Simulation summary

compound & space group & case & experiment & method & result \\
\hline
MgAg2GeO4 & I-4 & - & - & r2SCAN meta-GGA & unit-cell parameter a 5.055 angstrom; cell length c 8.597 angstrom; ρ_calc 5.695 g/cm³; mean NN distance 1.937 angstrom \\
Y4PdZn2Al & R-3m & - & - & r2SCAN meta-GGA & unit-cell parameter a 5.036 angstrom; cell length c 24.60 angstrom; ρ_calc 5.715 g/cm³; mean NN distance 3.029 angstrom \\
BeMg3Se2Te2 & Pmm2 & - & - & r2SCAN meta-GGA & unit-cell parameter a 4.191 angstrom; length of lattice vector b 4.233 angstrom; cell length c 12.25 angstrom; ρ_calc 3.783 g/cm³; mean NN distance 2.562 angstrom \\
Hf2Pt2Se7Te & P3m1 & - & - & r²SCAN+rVV10 & unit-cell parameter a 3.770 angstrom; cell length c 23.57 angstrom; ρ_calc 8.169 g/cm³; mean NN distance 2.611 angstrom; min. Se–1NN distance 2.522 angstrom; first-shell Se bond distance (max.) 2.675 angstrom \\
AuCrS2 & R-3m & ε_biax = -2% in the (10-10) plane & unstrained AuCrS2 (R-3m): a = 3.502, c = 21.531 Å (powder X-ray diffraction) & HSE06 hybrid DFT & unit-cell parameter a 3.593 angstrom; cell length c 20.86 angstrom; ρ_calc 6.830 g/cm³; mean NN distance 2.295 angstrom; min. Cr–1NN distance 2.377 angstrom; first-shell Cr bond distance (max.) 2.397 angstrom \\
Ge2STe & Cm & ε_biax = +0.5% in the (100) plane & - & GGA-PBEsol & unit-cell parameter a 7.111 angstrom; length of lattice vector b 4.000 angstrom; cell length c 6.833 angstrom; ρ_calc 5.528 g/cm³; mean NN distance 2.592 angstrom; min. Ge–1NN distance 2.492 angstrom \\
Ti3N & R-3c & - & - & r2SCAN meta-GGA & unit-cell parameter a 5.132 angstrom; cell length c 14.48 angstrom; ρ_calc 4.754 g/cm³; mean NN distance 2.067 angstrom \\
ScInN2 & R3m & ε_biax = -1.5% in the (0001) plane & - & r2SCAN meta-GGA & unit-cell parameter a 3.454 angstrom; cell length c 17.18 angstrom; ρ_calc 5.272 g/cm³; mean NN distance 2.109 angstrom; min. In–1NN distance 2.149 angstrom; first-shell In bond distance (max.) 2.171 angstrom \\
Ba2Ag2Se3 & C2/m & - & - & HSE06 hybrid DFT & unit-cell parameter a 16.42 angstrom; length of lattice vector b 4.425 angstrom; cell length c 13.06 angstrom; ρ_calc 6.006 g/cm³; mean NN distance 2.890 angstrom; ∠(a, c) of the conventional cell 122.1 ° \\
Cd2ZnSSe2 & Imm2 & - & - & r2SCAN meta-GGA & unit-cell parameter a 4.119 angstrom; length of lattice vector b 12.55 angstrom; cell length c 5.902 angstrom; ρ_calc 5.226 g/cm³; mean NN distance 2.464 angstrom \\
InGa2BAs4 & R3m & -0.8% biaxial strain in the (0001) plane & - & r2SCAN meta-GGA & unit-cell parameter a 3.908 angstrom; cell length c 39.22 angstrom; ρ_calc 5.423 g/cm³; mean NN distance 2.332 angstrom; min. In–1NN distance 2.532 angstrom; first-shell In bond distance (max.) 2.609 angstrom \\
In4AlGaP2As4 & Cm & ε_biax = -0.75% in the (001) plane & - & HSE06 hybrid DFT & unit-cell parameter a 21.54 angstrom; length of lattice vector b 4.138 angstrom; cell length c 7.240 angstrom; ρ_calc 5.002 g/cm³; mean NN distance 2.502 angstrom; min. As–1NN distance 2.438 angstrom \\